First-principles data

According to rMGGAC, In2S2Se (R-3m) (remark: doubtful: the run may have ended in a false, metastable or unconverged electronic or spin state) has a hole effective mass mh* harmonically averaged over directions of 0.887 m₀.

At the HSE level, the tetragonal La5P4S(001) surface (I4/mmm, tetragonal) (14.9 Å film) shows an electronic density of states near the Fermi level (within about 0.2 eV) of 0.179 states/eV per atom.

At the GGA-PBEsol level, the (311) surface of CaF2 (Fm-3m) (11.5 Å film) shows an E_surf of 1.00 J m⁻². In the lab, CaF2 (Fm-3m) shows a surface energy of 0.45 J/m² (298 K).

At the GGA-PBEsol level, the trigonal Si5C3(11-20) surface (P3m1, trigonal) (6.3 Å film) shows an electronic density of states near the Fermi level (within about 0.2 eV) of 0.234 states/eV per atom.

At the r²SCAN level, tetragonal MgYSn2 (I4/mmm, tetragonal) shows a unit-cell edge length a of 4.559 angstrom, a cell parameter along the c axis of 9.440 angstrom, a crystallographic density Dx of 5.935 g cm⁻³, an average distance from each atom to its closest neighbor of 3.224 angstrom and a closest atom–atom distance of 3.224 angstrom.

According to r²SCAN, the monoclinic Zr2FeSi2(010) surface (C2/m, monoclinic) (5.8 Å film) (remark: doubtful) has a magnetic moment of 0.30 μ_B/atom.

According to vdW-DF-cx, Sr2RuGa (R3m) has an electronic density of states near the Fermi level (within about 0.4 eV) of 0.695 states/eV per atom.

At the r²SCAN level, the (110) surface of Sc2Pd2Ge (C2/c) (9.5 Å film) shows an average distance from each atom to its closest neighbor of 2.645 angstrom, a film thickness t from the outermost nuclear positions of 8.674 angstrom and a closest atom–atom distance of 2.546 angstrom.

At the PET-OMAD-S (machine-learned potential) level, orthorhombic VMo3Ru12 (Imm2, orthorhombic) shows a heat of formation of -0.08 eV per atom.

According to r²SCAN, Ca4ZnAl (P4/mmm) has an atomic volume of 30.8 A^3/atom.

At the M06-SX level, monoclinic ordered Ga0.5Al0.5Te0.25Se0.25S0.5 (Pm, monoclinic) shows a calculated electronic band gap of 1.92 eV.

According to r2SCAN+D3(BJ), monoclinic Cd2OS (Cm, monoclinic) has an atomic volume of 19.8 A^3/atom.

According to GGA-PBEsol, Ca2PdIn (P4/mmm) has an electronic density of states near the Fermi level (within about 0.4 eV) of 0.528 states/eV per atom.

At the r2SCAN+SOC level, the L12 ScRh3(111) surface (9.0 Å film) shows an E_vac − EF of 4.27 eV.

According to PBEsol+D3(BJ), the (11-20) surface of In4P3As (R3m) (6.3 Å film) has an E_vac − E_CBM of 4.51 eV.

According to DFT-LDA, the orthorhombic Rh6NiAl5(010) surface (Cmmm, orthorhombic) (18.8 Å film) has an electronic density of states near the Fermi level (within about 0.2 eV) of 0.718 states/eV per atom, a spin polarisation in the vicinity of the Fermi level of -28.28 % and a highest spin moment of any atom of 0.486 μ_B.

At the PET-MAD-S 1.6 (machine-learned potential) level, rhombohedral BaBiO3 shows an atomic volume of 16.5 A^3/atom. Experimentally, it has a volume of 16.58 Å³/atom (diffraction).

At the optB88-vdW level, the (110) surface of TiPdZn2 (F-43m) (6.5 Å film) (remark: doubtful: it includes the strain energy of another functional's geometry) shows an E_surf of 1.59 J m⁻².

According to HSE, IrAsTe (P213) has a heat of formation of -0.64 eV per atom.

According to r²SCAN, cobalt incorporated on the ruthenium sublattice (site 4 of 7) in trigonal Ru7Ir5 (P3m1, trigonal) (14.3% Co) has a unit-cell edge length a of 2.710 angstrom, a cell parameter along the c axis of 25.71 angstrom, a mean dopant–neighbour distance over the 12 closest atoms of 2.631 angstrom and a relative change in volume per atom of -1.268 %.

At the HSE level, cadmium incorporated on the zinc sublattice in cubic ZnTe (6.25% Cd) shows a calculated largest gap near EF of 2.094 eV and a calculated HOMO-LUMO gap of 2.094 eV. Measurements on undoped ZnTe (F-43m) find a band gap of 2.26 eV (298 K).

At the r²SCAN level, the neutral oxygen vacancy (site 7 of 8) in triclinic CaV4O8 (P1, triclinic) (26-atom cell, from the pure elements) (remark: doubtful: the cells may differ in a second way, such as a distortion that only some of them made, so their differences needn't come from the stated change) shows an energy of formation of 4.48 eV.

According to GGA-PBEsol, the rhombohedral BaPdZn2(11-20) surface (R3m, rhombohedral) (4.4 Å film) has an E_surf of 0.80 J m⁻².

At the r²SCAN level, In substituting for Mo in Mo2GaC MAX phase (P63/mmc) (1 in 16) shows an electronic density of states near the Fermi level (within about 0.4 eV) of 0.545 states/eV per atom.

According to r²SCAN, the (111) surface of Sc6In2N (Fm-3m) (5.1 Å film) has an E_surf of 1.31 J m⁻².

According to r²SCAN, rhombohedral Tl2MnSnCl6 (R-3, rhombohedral) (remark: not the ground state; doubtful: it includes the strain energy of another functional's geometry) has a heat of formation of -1.28 eV per atom.

At the r²SCAN level, BaY2NiO5 (Immm) (remark: not the ground state) shows a magnetic moment of 0.22 μ_B/atom.

According to rVV10, a sheet of monoclinic BiSb2GaSe6 (Cm, monoclinic) (2 layers) (remark: doubtful) has an ionization potential of 5.56 eV.

According to PET-OMAD-S (machine-learned potential), the monoclinic HfO2(100) surface (5.0 Å film) has an E_surf of 1.64 J m⁻².

According to HISS, a neutral nickel-on-magnesium antisite defect in cubic MgNi3B (Pm-3m, cubic) (35-atom cell) (remark: doubtful: the average over energy may be far from the value at the Fermi level itself, and can even change the other way) has an electronic density of states near the Fermi level (within about 0.4 eV) of 0.390 states/eV per atom.

According to DFT-LDA, a neutral As interstitial in InAl2NAs2 (I-4m2) (30-atom cell) has a calculated largest gap near EF of 0.248 eV and a calculated HOMO-LUMO gap of 0.000 eV.

According to SCAN+rVV10, the orthorhombic TiRhSi(100) surface (Pnma, orthorhombic) (12.4 Å film) (remark: doubtful: it includes the strain energy of another functional's geometry) has an E_surf of 2.83 J m⁻².